## NbPt₂S₂Se₄ [No. 156]
vdW-DF2 results
remark: doubtful: it includes the strain energy of another functional's geometry
E_form: -0.39 eV per atom

## CsGaSbH [P3m1]
LDA results
V/N: 26.4 Å³ per atom

## L12 ZrAl₃
PET-OMat-S (machine-learned potential) results
V/N: 17.3 Å³ per atom
lab value: ZrAl3 (I4/mmm): volume 17.26 Å³/atom (diffraction)

## NaLuBi₂O₆ [No. 146]
r²SCAN results
electron effective mass m*: 0.52 m0

## Rb₂MnCl₄ [No. 139]
r²SCAN results
E_form: -2.03 eV per atom

## InAlSe₂ [No. 12], constrained to the InAlS₂ lattice
PET-OMAD-S (machine-learned potential) results
lowest zone-center optical phonon frequency (negative if imaginary): 31.39 cm⁻¹

## chalcopyrite CuBSe₂
PET-OMAD-S (machine-learned potential) results
K_0: 96 GPa

## Mn2FeIn [P4/mmm]
r²SCAN results
remark: doubtful: it relaxed to a cell whose proportions differ from the given one's by over 8%
DOS within ~0.2 eV of E_F: 0.633 states/eV per atom
average Fermi velocity: 4.374 10⁵ m/s
spin polarisation near the Fermi level: -39.96 %
G_Hill: 52.83 GPa
Young's modulus (Voigt–Reuss–Hill average): 129.6 GPa
elastic constant C11: 119.2 GPa

## MoV₂S₆ [No. 148]
v2-sregTM results
DOS within ~0.2 eV of E_F: 0.633 states/eV per atom

## BaY2O3 [C2/m]
optPBE-vdW results
V/N: 16.2 Å³ per atom

## CaLiAl [No. 189]
r²SCAN results
mass density: 1.601 g cm⁻³
mean nearest-neighbour (NN) spacing: 3.022 Å
unit cell dimension a: 8.050 Å
lattice parameter c: 4.103 Å
average distance from the Li site to its 12 nearest neighbors: 3.318 Å

## Sn₂AuI₇ [No. 2]
r²SCAN results
highest phonon frequency at q = 0 for the cell used in the calculation: 185.5 cm⁻¹